First-principles data

Nb₂MoIr in Fm3̄m by MS2 -> calculated band gap 0.00 eV
Cs₂SnHgBr₆ in R3̄ by vdW-DF-cx (remark: doubtful: the gap is so narrow that the bands may be crossed or inverted) -> calculated band gap 0.10 eV
Cs₂PtCl₂Br₂ in Pmm2, (001) in-plane biaxial strain of -2% by PBEsol -> calculated band gap 1.85 eV
B₃AlP₃As in Amm2, at 1.5 GPa by WC -> calculated band gap 0.00 eV
ordered In₀.₂₅Ga₀.₇₅Sb₀.₂₅As₀.₇₅ in Pm by HISS -> calculated band gap 0.98 eV
Ag2CdGeSe3Te in Cm by r2SCAN -> calculated band gap 0.17 eV
ScBiSbInO₆ in R3 by LDA -> calculated band gap 3.02 eV
AuCuIn₂Te₄ in I4̄2m by HSE06 -> calculated band gap 0.44 eV
CdSb₂ in P4₃2₁2 by HSE12+SOC -> calculated band gap 1.32 eV
Hf₃Pd₂Zn in P4mm by MGGAC -> calculated band gap 0.00 eV
Y₄AgIn in P4/mmm by HSE12s+SOC -> calculated band gap 0.00 eV
ScTi in P6̄m2, superlattice with 3/3 periodicity by LDA -> calculated band gap 0.00 eV
Sr₂GaSi₃ in Pmm2 by HSE06 -> calculated band gap 0.00 eV
Lu2S3 in C2/c by HSE06 -> calculated band gap 2.61 eV; vs experimental value: Lu2S3 (R-3c): band gap 3.2 eV
CdPbSTe in Pmm2 by PBEsol+D3(BJ) -> calculated band gap 0.00 eV
La₃Zn₂Ga in P4/mmm, under biaxial strain of +1.5% in the (100) plane, other dimensions fixed by BLYP -> calculated band gap 0.00 eV